RS-DDH gives Ga2Te5 in I4/m (+3.38% shear strain between [001] and [100]) a calculated lowest direct bandgap of 1.530 eV. When Ga2Te5 (I4/m) is measured, the smallest direct gap is 1.36 eV (film, optical absorption corrected for scattering).
HISS predicts that monoclinic C₄H₁₀F₄GeS₂ in P2₁/c, #14 (at 3 gigapascals) has a calculated lowest direct bandgap of 6.607 eV.
HSE06 gives rhombohedral ordered Al₀.₅In₀.₅Se in R3m, #160 a calculated lowest direct bandgap of 1.713 eV.
GW (G0W0 from r2SCAN) gives Sc3In3WO12 in R3 a calculated lowest direct bandgap of 4.818 eV.